Calculated properties

Nb5Si3 in I4/mcm was studied in r2SCANh, where its E_f equals -0.8 eV atom⁻¹. Experimentally, Nb5Si3 (I4/mcm) has a formation enthalpy of -116 kcal/mol (298 K).
Within r2SCAN0, Cs2ZnSn3Se8 in #19 is found to have an E_f of -0.9 eV atom⁻¹.
Within PBE0, EuB6 in #221 is found to have an E_f of -0.5 eV atom⁻¹.
Within PET-OMat (a learned potential that was trained on PBE), at its own relaxed structure and not DFT's, LBO (LiB3O5) in #33 is found to have an E_f of -2.4 eV atom⁻¹. In experiments on it, the formation enthalpy is -1113.7 kcal/mol for Li2B6O10 (polycrystal, 298 K, solution calorimetry).
Cu3SbSe3 in Pnma was studied in RPBE, where its E_f equals -0.1 eV atom⁻¹. In experiments on it, the formation enthalpy is -164 kJ/mol (298 K, EMF).
Within GGA-PBEsol, Cs3Bi2I6Cl3 in P-3m1 is found to have an E_f of -1.1 eV atom⁻¹.
YbFe2O4 in R-3m was studied in optB88-vdW, where its E_f equals -2.1 eV atom⁻¹.
Within DFT-LDA, AlB2-type VB2 in P6/mmm is found to have an E_f of -0.8 eV atom⁻¹. In experiments on it, the formation enthalpy is -203.9 kJ/mol (hexagonal).
1T-PtS2 in #164 was studied in r2SCAN+rVV10, where its E_f equals -0.4 eV atom⁻¹. Measurements on PtS2 (P-3m1) find a formation enthalpy of -108.8 kJ/mol.
Mg2Si in Fm-3m was studied in revTPSS, where its E_f equals -0.2 eV atom⁻¹. In the lab, Mg2Si (Fm-3m) shows a formation enthalpy of -67 kJ/mol.
Within PET-OMATPES (a learned potential that was trained on r2SCAN), at its own relaxed structure and not DFT's, franklinite (ZnFe2O4) is found to have an E_f of -1.6 eV atom⁻¹. In the lab, it shows a formation enthalpy of -1171 kJ/mol (cubic).
Within BLYP, rock-salt SmS in Fm-3m (4f electrons in the valence) is found to have an E_f of -2.2 eV atom⁻¹. When SmS (Fm-3m) is measured, the formation enthalpy is -431 kJ/mol (cubic, 298 K).
Within MS2, natrotantite (Na2Ta4O11) is found to have an E_f of -2.8 eV atom⁻¹.
Within vdW-DF-cx, SrIn2As2 in P63/mmc is found to have an E_f of -0.6 eV atom⁻¹.
CeRhIn5 in #123 was studied in GGA-PBEsol, where its E_f equals -0.5 eV atom⁻¹.
Within HSE06, corrected for spin-orbit coupling, bismuthinite (Bi2S3) is found to have an E_f of -0.2 eV atom⁻¹. When it is measured, the formation enthalpy is -143.1 kJ/mol, or -0.2966 eV/atom (298 K, tabulated standard enthalpy of formation).